First-principles data

| crystal | symmetry | case | method | remark | V/N [Å^3/atom] | expt. |
|---|---|---|---|---|---|---|
| rock-salt CsCl | Fm-3m, No. 225 | - | LDA | - | 38 | volume = 43.24 Å³/atom (diffraction) |
| α-PbO2-type GeO2 | Pbcn | - | rigid-ion Morse (force field) | - | 9 | GeO2 (P42/mnm): volume = 9.22 Å³/atom (diffraction) |
| fluorite-type NiSi2 | - | - | rSCAN | - | 13 | volume = 13.17 Å³/atom (diffraction) |
| GeSiO4 | P-6m2, No. 187 | at a pressure of 2 GPa | r²SCAN | - | 18 | - |
| Ni3Ag2CuSn2 | Pmm2 | +3% biaxial strain in the (001) plane | MACE-MPA-0 (machine-learned potential) | doubtful: it relaxed to a cell whose proportions differ from the given one's by over 8% | 15 | - |
| YSeH | P-6m2, No. 187 | - | GGA-PBE | - | 17 | - |
| Gd3Pd4Bi8 | Pbam, No. 55 | - | PBE+U | - | 27 | - |
| defect chalcopyrite CdGa2S4 | I-4, No. 82 | - | GGA-PBEsol | - | 22 | volume = 22.37 Å³/atom (diffraction) |
| In2SeS | R3m, No. 160 | uniaxial strain ∥ [0001]: -0.75% | PBE+D3(BJ) | - | 28 | - |
| D019 Fe3Sn | P63/mmc | no spin | GGA-PBE | - | 13 | Fe3Sn (P63/mmc): volume = 13.98 Å³/atom (diffraction) |
| Co2B | I4/mcm, No. 140 | - | LDA | - | 8 | volume = 8.85 Å³/atom (diffraction) |
| LiAg2Al | P4/mmm | +1.5% biaxial strain in the (001) plane | BLYP | - | 17 | unstrained LiAg2Al (Fm-3m): volume = 15.74 Å³/atom (diffraction) |